DFT results

[HSE06] Ag₃Cu₂In [#187]: density of states within about 0.2 eV of the Fermi energy = 0.234 states/eV per atom
[GW (G0W0 from r2SCAN)] Ga₂AlP₃ [#20]: calculated VBM–CBM gap = 2.30 eV
[r2SCAN] HfTiAl₂ [#123]: cell volume per atom = 17.4 Å³/atom
[PET-OMat-S (machine-learned potential)] Fe₂Pd₂Al [#166], lattice parameters set to Fe₂Co₂Al values (remark: without LO-TO splitting): highest phonon wavenumber at q = 0 (without LO–TO splitting) = 435 cm-1
[SCAN+rVV10] LiAl3 [Cmmm]: density of states within about 0.2 eV of the Fermi energy = 0.370 states/eV per atom, ⟨vF⟩ = 11.10 10⁵ m/s
[HSE06] RbLiCdO₂ [#156]: calculated VBM–CBM gap = 2.70 eV
[MACE-MPA-0 (machine-learned potential)] KNaLiAs [#160]: C44 = 7.39 GPa, Poisson's ratio νH in the Hill approximation = 0.235, polycrystalline P-wave velocity = 3.674 km s⁻¹, speed of sound (shear waves, polycrystal) = 2.161 km s⁻¹, θD^el = 232.4 K
[rev-vdW-DF2] SiSe [#36]: formation enthalpy = -0.26 eV atom⁻¹
[r2SCAN+D3(BJ)] Cd₂N₂Se₃S₃ [#1]: formation enthalpy = 0.13 eV atom⁻¹
[MACE-MPA-0+D3(BJ) (machine-learned potential)] La₂HfZrN₂O₄ [#5]: formation enthalpy = -3.01 eV atom⁻¹
[PBEsol] BaZn₂InSn [#119]: C33 = 81.05 GPa, C44 = 38.10 GPa, directionally averaged bare plasma frequency = 5.104 eV, Drude ħω_p (ab-plane component) = 5.710 eV, c-axis Drude plasma frequency = 3.602 eV, ⟨ρλ⟩ (orientational average) = 15.89 10⁻¹⁶ Ω m²
[MACE-MPA-0 (machine-learned potential)] VHf₂NbC₄ [#47]: lowest ω_opt(Γ) (< 0 if imaginary) = 95.72 cm-1
[PET-MAD-S 1.6 (machine-learned potential)] Zr₂V₂CN₃ [#6]: formation enthalpy = -1.35 eV atom⁻¹
[MS0] CsCl-type ScZn: cell volume per atom = 18.7 Å³/atom; vs experiment: volume = 18.80 Å³/atom (diffraction)
[PBEsol] Sc₆TeS₁₂ [#148]: cell volume per atom = 20.2 Å³/atom
[PET-MAD-S 1.6 (machine-learned potential)] K₂CaH₃F [#71], +1% isotropic strain within the (001) plane: lowest ω_opt(Γ) (< 0 if imaginary) = 58.20 cm-1
[N12] NaCd₂GaSe₄ [#121]: average electron effective mass = 0.13 m_0
[PBEsol] MgLa₂TiO₆ [#12]: static dielectric constant κ = 37.1; vs experiment: MgLa2TiO6 (P21/c): static permittivity = 29 (ceramic, microwave frequency)
[r2SCAN] Li2YBiTe4 [P2/m]: mean distance between the lithium site and the 6 closest atoms = 3.067 Å
[LDA] HfRuCoZn [#216], lattice parameters set to HfRuCoAl values: density of states within about 0.2 eV of the Fermi energy = 0.953 states/eV per atom, ⟨vF⟩ = 2.882 10⁵ m/s, largest on-site spin moment = 0.000 Bohr magnetons
[r2SCAN] CdAlAsSe [R3m]: incompressibility = 63 GPa
[BEEF-vdW] zinc-blende GaN [#216], +1% isotropic strain within the (110) plane: cell volume per atom = 12.1 Å³/atom; vs experiment: unstrained GaN (P63mc): volume = 11.52 Å³/atom (diffraction)
[r2SCAN] Sc₂In₂N [#166]: density of states within about 0.2 eV of the Fermi energy = 0.547 states/eV per atom, directionally averaged bare plasma frequency = 5.008 eV, Drude ħω_p (ab-plane component) = 5.882 eV, c-axis Drude plasma frequency = 2.462 eV, ⟨ρλ⟩ (orientational average) = 12.60 10⁻¹⁶ Ω m², basal-plane ρλ = 9.433 10⁻¹⁶ Ω m²
[PBEsol] CdIn₄P₄S [#160]: average electron effective mass = 0.05 m_0